DFT results

## Li5VO4F (space group Cm)
r2SCAN results
maximum local spin moment: 0.930 Bohr magnetons

## zeta′-Au5Sn, uniaxially strained by -4.5% along [1-100], zero transverse strain
PBE results
mean nearest-neighbor separation: 2.846 Å
minimum first-shell distance around Sn: 2.852 Å
maximum first-shell bond length around tin: 2.979 Å

## Mn2ZnHgSb4 (space group P-3m1)
MACE-MPA-0 (machine-learned potential) results
remark: not the ground state
Hill-averaged shear modulus GH: 10.80 GPa
Hill Young's modulus EH: 29.81 GPa
elastic modulus C11: 53.26 GPa
elastic modulus C12: 40.40 GPa
elastic modulus C13: 28.48 GPa
elastic modulus C33: 70.76 GPa

## Ge3Si5 (space group No. 35), +1.6% [010] uniaxial strain
Tersoff (force field) results
remark: without LO-TO splitting
ω_max(Γ): 513 cm^-1

## Zn5Se4Te (space group I-4m2), +4.5% shear strain between [110] and [001]
r2SCAN results
effective mass of electrons: 0.12 mₑ

## WSSe, freestanding sheet, in-plane strain: +3%, biaxial
PBE0@PBE results
remark: doubtful
valence band maximum below the vacuum level: 5.58 eV

## shandite Ni3Sn2S2
PBE results
enthalpy of formation: -0.38 eV per atom

## VPtTe4 (space group P2/m), +2% biaxial strain in the (001) plane
PBE+D3(BJ) results
average volume per atom: 25.0 Å³ per atom

## Li2TaNbO6 (space group No. 83)
SevenNet-l3i5 (machine-learned potential) results
remark: without LO-TO splitting
ω_max(Γ): 859 cm^-1

## TaOS (space group No. 31), under 1.5 GPa pressure
PBEsol results
DOS within ~0.2 eV of EF: 0.530 states/eV per atom

## MnTe (space group No. 194)
WC results
remark: doubtful
DOS within ~0.2 eV of EF: 0.244 states/eV per atom

## InGaAsSb (space group Pmm2), +0.75% biaxial strain in the (001) plane
PET-OMAD-S (machine-learned potential) results
average volume per atom: 28.6 Å³ per atom

## GeBiInTe4, sheet, +1% biaxial strain in its plane
LDA results
remark: doubtful
CBM depth below vacuum: 4.83 eV

## Hf3Zr3O2 (space group No. 5), biaxial ε∥ = +2%, (001) plane
r2SCAN results
calculated energy gap: 0.00 eV

## monoclinic In2Ge2O7, -1.2% [001] uniaxial strain
PBEsol results
length of lattice vector a: 6.674 Å
lattice parameter b: 8.914 Å
lattice parameter c: 4.901 Å
D_calc: 5.670 g/cc
mean nearest-neighbor separation: 1.822 Å
minimum first-shell distance around In: 2.126 Å
experiment: In2Ge2O7 (C2/m): a = 6.647, b = 8.773, c = 4.918 Å (300 K, X-ray diffraction, on the paper's own axes)

## Mg2CdZnTe4 (space group No. 6)
PBE results
enthalpy of formation: -0.66 eV per atom

## TaZrCN (space group No. 156)
PET-OMat-S (machine-learned potential) results
enthalpy of formation: -0.76 eV per atom

## LuBi2O4Cl (space group P4/mmm)
PBE results
Debye characteristic temperature from elastic data: 262.1 K

## HfZrO4 (space group No. 4), biaxial ε∥ = +1.2%, (001) plane
PBEsol results
length of lattice vector a: 5.095 Å
lattice parameter b: 5.116 Å
lattice parameter c: 5.197 Å
D_calc: 8.182 g/cc
mean nearest-neighbor separation: 2.076 Å
minimum first-shell distance around Hf: 2.046 Å

## InB5As6 (space group No. 38), under 3 GPa pressure
rev-vdW-DF2 results
DOS within ~0.4 eV of EF: 0.116 states/eV per atom

## NaNdZr2O6 (space group Fm-3m), at 20 GPa
PBE results
DOS within ~0.2 eV of EF: 0.811 states/eV per atom
spin polarization around the Fermi energy: 94.35 %
maximum local spin moment: 2.931 Bohr magnetons

## WMoO6 (space group No. 99), biaxial ε∥ = +1%, (001) plane
MACE-MPA-0 (machine-learned potential) results
strain energy: 3.451 meV per atom
average in-plane normal stress (+ tensile, − compressive): 3.798 GPa

## TiHfO4 (space group Cmmm)
GW (G₀W₀@PBE) results
calculated Eg (direct): 3.820 eV

## CdGeN2 (space group No. 156), biaxial ε∥ = +1%, (10-10) plane
PBEsol results
density of states at the Fermi energy: 0.120 states/eV per atom
strain energy: 1.948 meV per atom
average in-plane normal stress (+ tensile, − compressive): 2.359 GPa